Simulation summary

- MnP-type PdGe in Pnma, (001) facet, 12.7 Å film: DFT-PBEsol E_vac − EF 4.53 eV
- hexagonal Ni3Sn, (0001) facet, 6.3 Å film: DFT-PBE E_vac − EF 4.49 eV
- tetragonal LiLaSb2 in P4/nmm, (100) facet, 4.3 Å film: DFT-PBEsol E_vac − EF 3.88 eV
- B1 CdO, (001) facet, 9.4 Å film: DFT-PBEsol E_vac − EF 5.01 eV
- FeB-type HfSi in Pnma, (001) surface, 7.8 Å film: DFT (LDA) E_vac − EF 4.26 eV
- trigonal MoNbAs2 in P-3m1, (10-10) facet, 5.8 Å film: RPBE E_vac − EF 4.52 eV
- orthorhombic TaNb in Cmmm, (010) facet, 11.6 Å film: DFT-PBEsol E_vac − EF 4.74 eV
- orthorhombic Ta2NbP3 in Amm2, (010) facet, 6.6 Å film: DFT-PBEsol (remark: doubtful: the cells may differ in a second way, such as a distortion that only some of them made, so their differences needn't come from the stated change) E_vac − EF 4.40 eV
- cubic Fe2NiSi in F-43m, (110) facet, 5.9 Å film: DFT-PBEsol E_vac − EF 4.86 eV
- hexagonal SnGe in P63/mmc, (11-20) facet, 8.2 Å film: DFT (LDA) E_vac − EF 4.50 eV
- orthorhombic Ta2NbGe6 in C222, (001) facet, 20.2 Å film: DFT-PBEsol E_vac − EF 4.42 eV
- L10 CuNi in P4/mmm, (110) surface, 15.7 Å film: DFT-PBEsol E_vac − EF 5.02 eV
- AgAuCuSn in P3m1, (11-20) surface, 4.2 Å film: DFT-PBEsol E_vac − EF 4.44 eV
- TiMo2 in Fmmm, (010) surface, 11.4 Å film: DFT-PBE E_vac − EF 4.51 eV
- hcp Ti, (0001) facet, 11.5 Å film: DFT (LDA) E_vac − EF 4.70 eV; vs expt.: work function 4.45 eV (hcp, (0001) face)
- Pd, (110) film, about 8 Å thick, with Cu for the outermost Pd: DFT-PBE E_vac − EF 4.75 eV
- hcp Zn, (11-20) facet, 9.2 Å film: DFT (LDA) E_vac − EF 4.42 eV; vs expt.: Zn (hcp, P63/mmc): work function 4.3 eV
- cubic VNiSi in F-43m, (110) facet, 9.6 Å film: DFT-PBEsol E_vac − EF 4.78 eV
- orthorhombic TiMo in Cmmm, (100) facet, 6.3 Å film: DFT (LDA) E_vac − EF 3.91 eV
- monoclinic TiVSi4 in P2/c, (001) facet, 8.1 Å film: DFT-r2SCAN E_vac − EF 4.17 eV
- orthorhombic PtSn4 in Ccce, (110) facet, 5.6 Å film: DFT-PBEsol E_vac − EF 4.40 eV; vs expt.: PtSn4 (orthorhombic PtSn4, Ccce): work function 4.7 eV (film, (010) face, photoemission secondary electron cut-off)
- YNi2B2C in I4/mmm, (100) surface, 7.0 Å film: DFT-PBE E_vac − EF 4.11 eV
- TiZrPTe2, sheet: DFT-PBE E_vac − EF 4.99 eV
- phi-AgIn2, (101) facet, 6.7 Å film: DFT-r2SCAN E_vac − EF 4.08 eV